First-principles data

At the HSE12 level, VRh3 (Pm-3m) (+1.5% uniaxial strain along [111], other dimensions held) shows a lowest Γ-point phonon frequency excluding acoustic modes (imaginary reported as negative) of 92.37 cm-1.
According to GGA-PBEsol, InAl7As5Bi3 (R3m, rhombohedral) has a lowest Γ-point phonon frequency excluding acoustic modes (imaginary reported as negative) of 21.72 cm-1.
At the HSE level, LiScNiSi (F-43m) (remark: doubtful: it includes the strain energy of another functional's geometry) shows a formation energy per atom of -0.70 eV atom⁻¹.
According to GGA-PBEsol, Rb2CaMgSb2 (rubidium calcium magnesium antimonide) (P-4m2, tetragonal) (remark: doubtful) has a static dielectric constant of 11.9.
At the HSE level, CsMgAgS2 (cesium magnesium silver sulfide) (Cmme, orthorhombic) (+1.5% biaxial strain in the (010) plane) (remark: without LO-TO splitting) shows an ω_max(Γ) of 373 cm-1.
At the MACE-MPA-0 (machine-learned potential) level, BaTiS3 (barium titanium sulfide) (R-3c, rhombohedral) (remark: doubtful: the cell is unstable against strain in DFT) shows a stiffness matrix element C11 of 62.45 GPa, a stiffness matrix element C12 of 93.47 GPa, a stiffness matrix element C13 of 47.59 GPa, a stiffness matrix element C33 of 99.41 GPa and a stiffness matrix element C44 of 18.45 GPa.
At the MACE-MPA-0 (machine-learned potential) level, Sr2Li3Al4Si (strontium lithium aluminum silicide) (P-4m2, tetragonal) (remark: without LO-TO splitting) shows an ω_max(Γ) of 372 cm-1.
At the GGA-PBEsol level, PbIn2I5Cl (P1, triclinic) shows an average volume per atom of 38.7 A^3/atom.
According to r²SCAN, the Ag-In-Sn compound Ag10InSn (C2/m, monoclinic) has a cell parameter a of 8.493 Å, a b of 8.479 Å, a cell parameter along the c axis of 6.408 Å, a density of 10.01 g/cm3, a mean nearest-neighbor separation of 2.899 Å and an angle β between the conventional lattice vectors a and c of 109.3 deg.
According to GGA-PBEsol, Cs3Au2I (cesium gold iodide) (Immm, orthorhombic) (-2% uniaxial strain along [001]) has a lowest Γ-point phonon frequency excluding acoustic modes (imaginary reported as negative) of 24.69 cm-1.
Experiment gives FeCo (Pm-3m) a volume of 11.66 Å³/atom (diffraction). At the r²SCAN level, B2 FeCo shows an average volume per atom of 11.4 A^3/atom.
At the GGA-PBEsol level, Al4CdAs4S (R3m, rhombohedral) shows a lowest Γ-point phonon frequency excluding acoustic modes (imaginary reported as negative) of 38.67 cm-1, a lattice thermal conductivity at 300 K, averaged over x, y and z of 16.43 W m-1 K-1, a κph(300 K) perpendicular to the c axis of 20.89 W m-1 K-1 and a κl,avg (300 K, no isotope scattering) of 16.65 W m-1 K-1.
At the PET-MAD-S 1.6 (machine-learned potential) level, CsScTe2 (cesium scandium telluride) (R-3m, rhombohedral) shows a formation energy per atom of -1.51 eV atom⁻¹.
According to SOGGA, Al3Hg3S3I2Br (P31m, trigonal) has an isotropic aggregate VP of 2.448 km s⁻¹, a transverse wave speed cT in a polycrystalline solid of 1.381 km s⁻¹ and a θD from the mean sound velocity of 151.8 K.
When CaSnO3 (perovskite, Pnma) is measured, the static permittivity is 14 (ceramic, 293 K, at 1 MHz). According to GGA-PBEsol, CaSnO3 (calcium tin oxide) (C2/m, monoclinic) has a static dielectric constant of 12.4.
According to HSE, KRbNaInF6 (F-43m) has a largest normal-mode wavenumber at the simulation cell's Brillouin-zone center of 516.9 cm-1.
At the GGA-PBEsol level, PdSnSb2 (palladium tin antimonide) (Cmmm, orthorhombic) shows a D(E) averaged from about 0.2 eV below to about 0.2 eV above EF of 0.540 states/eV per atom and a mean Fermi speed of 7.968 10⁵ m/s.
According to WC, Al2Cu2Pd2ZrHf (P-4m2, tetragonal) has a formation energy per atom of -0.63 eV atom⁻¹.
According to PET-OMat-S (machine-learned potential), the Ag-Sn compound AgSn2 (I4/mcm, tetragonal) has a largest normal-mode wavenumber at the simulation cell's Brillouin-zone center of 148.9 cm-1.
At the SevenNet-l3i5 (machine-learned potential) level, BaCuAlSi2 (barium copper aluminum silicide) (I-4m2, tetragonal) (+0.8% uniaxial strain along [001]) shows a lowest Γ-point phonon frequency excluding acoustic modes (imaginary reported as negative) of 59.44 cm-1.
At the r²SCAN+D3(BJ)-ATM level, Mg2Sc2MoWO8 (C2/m) (-0.75% uniaxial strain along [010]) (remark: not the ground state) shows a maximum local spin moment of 1.621 μB.
At the GGA-PBEsol level, the V-Mo-W compound V4Mo3W (Fmmm, orthorhombic) (remark: without LO-TO splitting) shows an ω_max(Γ) of 312 cm-1.
According to GGA-PBEsol, La3AgO6 (P2/m) has a hole effective mass mh* harmonically averaged over directions of 2.163 m₀, a Hill shear modulus of 45.69 GPa, an E_VRH of 121.8 GPa, a Poisson's ratio νH in the Hill approximation of 0.332 and an isotropic aggregate VP of 5.161 km s⁻¹.
According to GGA-PBEsol, ScBiS2 (C2/c) (-2.4% uniaxial strain along [010]) (remark: doubtful) has a strain energy per atom of 2.924 meV/atom.